{"compound": "PbCu2O2", "space_group": "C2/c", "experimental value": "volume 15.08 Å³/atom (diffraction)", "method": "PBEsol", "volume [Å3/atom]": 15}
{"compound": "Na3B3C20", "space_group": "Pm-3n", "method": "r2SCAN, averaged at 300 K, over all directions", "direction-averaged hole mass [m0]": 1.41}
{"compound": "Cu15Cd8InSi8Te8S24", "space_group": "P1, triclinic", "system": "(001)-oriented surface", "method": "r2SCAN", "surface energy γ [J/m²]": 0.4}
{"compound": "Ba12HgPt5O18", "space_group": "C2/m, monoclinic", "system": "non-spin-polarized", "method": "HSE06", "formation energy per atom [eV per atom]": -2.0}
{"compound": "AgCu2PSe4", "space_group": "I-4", "system": "(101) surface", "method": "r2SCAN+rVV10", "surface energy γ [J/m²]": 0.4}
{"compound": "Ag2GeS2", "space_group": "C2/m, monoclinic", "method": "HSE06", "volume [Å3/atom]": 23}
{"compound": "CrCo6IrAs24", "space_group": "P-1, triclinic", "method": "r2SCAN", "bulk elastic modulus [GPa]": 119}
{"compound": "Mg3Co3(AsO4)4", "space_group": "P21/c, monoclinic", "method": "r2SCAN+U", "volume [Å3/atom]": 12}